Calculated properties

InNa3O4Rb2 in Pnnm, No. 58 by the Bethe-Salpeter equation for an X-ray absorption spectrum (on r²SCAN's bands) => BSE absorption cross-section at the first O K-edge peak 0.91 Mb
La2CuSb4 in P-4m2 by r2SCAN => TDDFT reflectance at 58.4 nm 1.7 %, TDDFT reflectance at 30.4 nm 0.21 %, attenuation length at a wavelength of 58.4 nm from time-dependent DFT 20.0 nm, attenuation length at a wavelength of 30.4 nm from time-dependent DFT 39.8 nm
Cu2TeSe2 in C2/m by r²SCAN+rVV10 => enthalpy of formation 0.0 eV atom⁻¹
Ge2Ti2W in P4/mbm, No. 127, spin-orbit: if heavy by the Boltzmann equation for a metal (on r²SCAN's electron-phonon coupling, with PBEsol's spin-orbit correction) => phonon-limited electrical resistivity at 300 K (r2SCAN, including any spin-orbit correction) 65.34 μΩ-cm, phonon-limited resistivity at 300 K along the most conductive direction (r2SCAN, with any spin-orbit correction) 59.85 μΩ-cm, maximum-to-minimum directional resistivity ratio from r2SCAN with any spin-orbit coupling correction 1.34, electronic mean free path ℓ at T = 300 K from r²SCAN, with any spin–orbit coupling correction included 6.9 nm, Drude relaxation time at 300 K 18.8 fs, 300 K resistivity of 8-nm-wide square nanowires from r2SCAN, corrected for spin-orbit interaction where applicable 105.3 μΩ-cm
calcite-type indium borate in R-3c, No. 167 by PBEsol, with HSE06's band energies => hole density-of-states effective mass (HSE06 bands) 5.84 m_e, μn in the basal plane of a hexagonal, trigonal or tetragonal structure 82 cm²/Vs, electron mobility weighted by the density-of-states effective mass to the power 3/2 22 cm²/Vs, μe ∥ c in a uniaxial crystal 50 cm²/Vs
Ca2Cu3Ga6 in P-62m by r2SCAN => crystallographic density Dx 5.75 g/cm^3, E_compound − E_competing phases 36 meV/atom, E_coh 3.34 eV atom⁻¹, total DOS at the Fermi energy 0.31 per eV per atom
Mo3Si4 in I4/mmm, No. 139, gap: HSE06, wavelength: 193, period: 100, width: 30, height: 150 by an index that was given by hand (remark: with an index that was given by hand) => wire-grid polarisation extinction ratio for 193 nm light 20.9 dB, transmission of the wire grid at 193 nm 32 %, film RI at 193 nm 1.70, 193 nm k value of the film 2.36
BFe6Ga2 in Fm-3m, No. 225 by r2SCAN => volume per atom 12 A^3/atom
rock-salt tin antimonide by r²SCAN, intrinsic part, bands filled at 300 K => r2SCAN spin Hall conductivity with spin polarization parallel to the spin current 0 ħ/e S/cm, spin Hall conductivity σSH from the r2SCAN meta-GGA 114 ħ/e S/cm
KAuCd2 in R3m by vdW-DF3-opt2 => enthalpy of formation -0.2 eV atom⁻¹
(2 1 0) HfIrZn surface in Pnma, No. 62 by r2SCAN => work function φ 4.3 eV
ZnSc2O4 in Fd-3m by r2SCAN => phonon thermal conductivity κph in the direction where it is highest, from the Boltzmann equation with r2SCAN at 300 K 15.26 W/mK
Rb4BaF5 in I4/m by r2SCAN => total magnetic moment per atom 0.0 Bohr magnetons per atom
B2 GdRh by r2SCAN => volume per atom 20 A^3/atom; vs measured: volume = 20.27 Å³/atom (diffraction)
AcSiS3 in P21/c by r²SCANh => volume per atom 25 A^3/atom
CoCu2O5Si in C2/m, No. 12 by r²SCAN+U => bulk modulus B0 127 GPa